Formula & Symmetry & Case & measured & Theory & K$_{0}$ [GPa] \\
\hline
Ta3Sb & Pm-3n & - & - & PET-OMAD-S (machine-learned potential) & 188 \\
hexagonal B$_{8}$HfNb$_{3}$ & P6/mmm & - & - & DFT-PBEsol & 293 \\
hexagonal molybdenum monophosphide & P$\bar{6}$m2 & - & bulk modulus = 213 GPa (WC-type hexagonal, powder, 300 K, high-pressure synchrotron XRD) & DFT-PBEsol & 238 \\
Ta3NbP4 & C2 & - & - & DFT-PBE & 202 \\
hexagonal close-packed elemental lithium & - & - & Li (Im-3m): bulk modulus = 11.5 GPa (compressibility) & DFT-PBE & 14 \\
cubic zinc monoselenide & - & uniaxial strain ∥ [111]: -2% & unstrained ZnSe (F-43m): bulk modulus = 61.8 GPa & DFT-PBEsol & 69 \\
hexagonal vanadium diboride & - & at 5 GPa & VB2 (P6/mmm) at ambient pressure: bulk modulus = 322 GPa & PET-OMAD-S (machine-learned potential) & 283 \\
ZnO & F-43m & +2.25% biaxial strain in the (001) plane & unstrained ZnO (wurtzite, P63mc): bulk modulus = 139 GPa (low-temperature limit) & DFT-PBEsol & 140 \\
CsCl-type AuLu & - & - & - & PET-MAD-S 1.6 (machine-learned potential) & 95 \\
CsCl-type CaTl & Pm-3m & - & - & DFT-PBEsol & 38 \\
B2 CuSc & - & - & - & DFT-PBEsol & 98 \\
antifluorite dilithium sulfide & Fm$\bar{3}$m & at 20 GPa & Li2S (Fm-3m) at ambient pressure: bulk modulus = 41 GPa & DFT-PBEsol & 111 \\
cubic NbV & Pm$\bar{3}$m & - & NbV (alloy, Im-3m): bulk modulus = 153.8 GPa (from elastic constants measured by in-situ neutron diffraction) & DFT-PBEsol & 187 \\
HfSn3O8 & Immm & - & - & DFT-PBEsol & 199 \\
rhombohedral B$_{6}$LuY$_{2}$ & R$\bar{3}$m & - & - & PET-OMAD-S (machine-learned potential) & 166 \\
tetragonal AlGa$_{2}$Sb$_{3}$ & I$\bar{4}$m2 & - & - & DFT-PBEsol & 52 \\
zinc-blende indium monoantimonide & - & at 6 GPa & InSb (zincblende, F-43m) at ambient pressure: bulk modulus = 47.4 GPa & DFT-PBEsol & 70 \\
orthorhombic CSiTaW & Pmm2 & - & - & DFT-PBEsol & 246 \\
trigonal CHf$_{2}$N$_{2}$Zr & P$\bar{3}$m1 & - & - & DFT-PBEsol & 267 \\
C54-titanium disilicide & - & - & bulk modulus = 148.9 GPa (single crystal, Hill average of Nakamura's measured elastic constants) & DFT-PBEsol & 153 \\
B3 aluminium antimonide & - & (110) plane strained biaxially by +3% & unstrained AlSb (F-43m): bulk modulus = 58.1 GPa & DFT-PBEsol & 44 \\
rhombohedral CdLa & R$\bar{3}$m & - & - & DFT-PBEsol & 50 \\
trigonal Mo$_{2}$Ta & P$\bar{3}$m1 & - & - & PET-MAD-S 1.6 (machine-learned potential) & 177 \\
orthorhombic Ca$_{2}$MgPd$_{2}$ & Immm & - & - & DFT-PBEsol & 60 \\
tetragonal N$_{3}$TiVZr & I4mm & - & - & DFT-PBEsol & 279 \\
tetragonal AlCuPt$_{2}$ & I$\bar{4}$m2 & - & - & DFT-PBEsol & 214 \\
cubic ordered Ta$_{0.5}$Nb$_{0.5}$W & F$\bar{4}$3m & - & - & DFT-PBEsol & 257 \\
HgZnSeTe & Pmm2 & - & - & DFT-PBEsol & 51 \\
theta-tantalum(III) nitride & P$\bar{6}$m2 & - & bulk modulus = 351 GPa (powder, in situ high-pressure X-ray diffraction) & DFT-PBEsol & 365 \\
α-germanium(II) telluride & - & - & bulk modulus = 36.7 GPa (resonant ultrasound spectroscopy at room temperature) & DFT-PBEsol & 44 \\
zinc-blende CdTe & F-43m & - & bulk modulus = 42.5 GPa (zincblende, ultrasonic) & DFT-PBE & 36 \\
zinc-blende indium monophosphide & F$\bar{4}$3m & uniaxial strain ∥ [001]: +3% & unstrained InP (F-43m): bulk modulus = 71.1 GPa & DFT-PBEsol & 64 \\